crystal & symmetry & case & functional & result & experimental value \\
\hline
rhombohedral LiCrTe$_2$ & R$\bar{3}$m, No. 166 & - & DFT (r2SCAN) & net magnetic moment μ 0.8 μ_B/atom & - \\
tetragonal MgScAlTe$_4$ & I$\bar{4}$, No. 82 & +1% uniaxial strain along [110] & SevenNet-0 (machine-learned potential) & V/N 35 Å3/atom & - \\
tetragonal U$_2$Rh$_2$Sn & P4/mbm, No. 127 & - & DFT-PBEsol & lattice parameter a 7.531 Å; unit cell dimension c 3.484 Å; volumetric mass density 13.46 g/cm^3; average nearest-neighbor distance 2.762 Å; minimum distance from U to its nearest neighbors 2.721 Å; d$_{max}$ from U to its first coordination shell 2.885 Å & a = 7.534 Å (X-ray diffraction) \\
tetragonal TaVPt$_2$ & P4/mmm, No. 123 & - & PET-OMat-S (machine-learned potential) & formation energy -0.6 eV per atom & - \\
trigonal Sb$_3$TeS$_2$ & P$\bar{3}$m1, No. 164 & - & rev-vdW-DF2 & V/N 28 Å3/atom & - \\
monoclinic Mo$_2$WSe$_6$ & C2/m, No. 12 & - & TASK & electronic DOS in a window of about ±0.2 eV centered on the Fermi energy 0.458 states/eV per atom & - \\
güggenite (MgCu$_2$O$_3$) & - & +6.75% shear strain between [001] and [010] & DFT (LDA) & electronic DOS in a window of about ±0.4 eV centered on the Fermi energy 0.399 states/eV per atom; strain energy 5.984 meV atom⁻¹; shear stress τ 2.947 GPa & - \\
orthorhombic Ca$_3$Y & Cmmm, No. 65 & at 4 GPa & optB88-vdW & theoretical energy gap 0.0 eV & - \\
trigonal Sr$_2$CoZnO$_2$Se$_2$ & P3m1, No. 156 & - & r2SCAN+rVV10 & net magnetic moment μ 0.4 μ_B/atom & - \\
monoclinic CuFeP$_2$ & P2$_1$/m, No. 11 & - & PET-OMat-S (machine-learned potential) & minimum optical phonon frequency ω$_{min}$ at the Γ point (imaginary modes negative) 82.77 cm^-1 & - \\
tetragonal Ba$_2$IrO$_4$ & P4/mmm, No. 123 & - & DFT-PBEsol & largest atomic spin magnetic moment 1.530 Bohr magnetons & Ba2IrO4 (I4/mmm): ordered moment 0.34 μB (for Ir, muon spin rotation) \\
USb & P63/mmc & started as wurtzite & hybrid DFT (HSE06) & largest atomic spin magnetic moment 2.765 Bohr magnetons; total energy with respect to the NaCl-type structure 291.9 meV atom⁻¹ & USb (Fm-3m): ordered moment 2.8 μB (for U) \\